MnVC2 in P-6m2
functional: PET-OMat-S (machine-learned potential)
volume per atom: 8 Å³/atom

HfTi2N3 in P2/m
functional: MACE-MPA-0 (machine-learned potential)
volume per atom: 10 Å³/atom

hexagonal-diamond Ge in P63/mmc
functional: SevenNet-l3i5 (machine-learned potential)
volume per atom: 24 Å³/atom
lab value: Ge (Fd-3m): volume = 22.64 Å³/atom (298 K, diffraction)

MgZnAl4O8 in F-43m
functional: DFT-PBEsol
volume per atom: 9 Å³/atom

cubic perovskite CaTiO₃
functional: PET-OMat-S (machine-learned potential)
volume per atom: 12 Å³/atom
lab value: CaTiO3 (Pnma): volume = 11.18 Å³/atom (diffraction)

BeTe in F4̄3m
functional: GFN1-xTB (tight binding)
volume per atom: 21 Å³/atom

Zn₂InAlGa₂O₈ in Cm
functional: DFT-PBE
volume per atom: 11 Å³/atom

MgAl₂ in P3̄m1
functional: EAM (force field)
volume per atom: 18 Å³/atom

Se2S in C2
functional: PBE+D3(BJ)
volume per atom: 24 Å³/atom

InGa₃Sb₃As in Amm2
functional: PET-MAD-S 1.6 (machine-learned potential)
volume per atom: 29 Å³/atom

diamond cubic Si in Fd-3m
functional: DFT (LDA)
volume per atom: 20 Å³/atom
lab value: volume = 20.02 Å³/atom (diffraction)

SrCaOsH₆ in F4̄3m
functional: PW91
volume per atom: 12 Å³/atom

ZrTiO4 in C2/m
functional: DFT-PBEsol
volume per atom: 13 Å³/atom

InGaO₃ in R32
functional: MACE-MPA-0+D3(BJ) (machine-learned potential)
volume per atom: 11 Å³/atom
lab value: InGaO3 (P63/mmc): volume = 11.42 Å³/atom (diffraction)

ZnCd₄HgS₆ in Pm
functional: Stillinger-Weber (force field)
volume per atom: 24 Å³/atom

ordered CdSe₀.₅Te₀.₅ in P3m1
functional: Stillinger-Weber (force field)
volume per atom: 31 Å³/atom